Simulation summary

compound	space group	system	method	remark	result	experiment
Te	Pm-3m, No. 221	+3.38% shear strain between [100] and [001]	GGA-PBE	-	DOS near E_F (about ±0.2 eV) 0.588 states/eV per atom; ⟨v_F⟩ 15.41 10⁵ m/s; E_strained − E_unstrained 0.470 meV per atom; shearing stress 0.164 GPa	-
ordered BeSe0.75S0.25	P-43m, No. 215	-2% biaxial strain in the (111) plane	GGA-PBE	-	ε_s 7.6	-
Mg5ZnO6	C2/m, No. 12	-1% biaxial strain in the (001) plane	GGA-PBE	doubtful	m_h* (harmonic average over directions) 1.512 mₑ	-
Ta6AuCu	Pm-3	-	WC	-	DOS near E_F (about ±0.2 eV) 1.393 states/eV per atom	-
enargite-type Cu3PSe4	-	-0.5% biaxial strain in the (100) plane	r2SCAN meta-GGA	-	a-axis lattice constant 7.709 Å; lattice constant b 6.634 Å; lattice parameter c 6.343 Å; theoretical density 5.503 g/cm^3; average nearest-neighbor distance 2.310 Å; distance from selenium to the closest atom in its first coordination shell 2.255 Å	Cu3PSe4 (enargite, orthorhombic, Pmn21): a = 7.697, b = 6.661, c = 6.381 Å (powder XRD with Rietveld refinement, on the paper's own axes)
ordered In0.5Al0.5As0.5Sb0.5	R3m, No. 160	-	WC	doubtful: so small a gap may close between the k-points	theoretical band-gap energy 0.05 eV	-
MoReS4	-	2D sheet, +3% biaxial strain in its plane	r2SCAN+SOC	-	work function Φ 4.55 eV	-
Ti3Ni3Al2	Pm	+1% uniaxial strain along [001]	PET-OMat-S (machine-learned potential)	-	E_strained − E_unstrained 0.669 meV per atom; uniaxial stress σ (positive in tension) 1.441 GPa	-
SrBaHfSnO6	P4/mmm, No. 123	-	GGA-PBEsol	-	lowest Γ-point phonon frequency excluding acoustic modes (imaginary reported as negative) 48.55 cm-1	-
InCuSnBi	P3m1, No. 156	-	rSCAN	-	DOS near E_F (about ±0.2 eV) 0.491 states/eV per atom; ⟨v_F⟩ 8.643 10⁵ m/s	-
ordered PbZr0.5Ti0.5O3	I4mm, No. 107	-1.6% biaxial strain in the (001) plane	TASK	-	theoretical min. direct gap 3.735 eV	-
Li3SbNi2O6	C2/c, No. 15	+1.5% biaxial strain in the (100) plane	PET-OMat-S (machine-learned potential)	-	E_strained − E_unstrained 3.943 meV per atom; ⟨σ_∥⟩ (tension positive) 4.156 GPa	-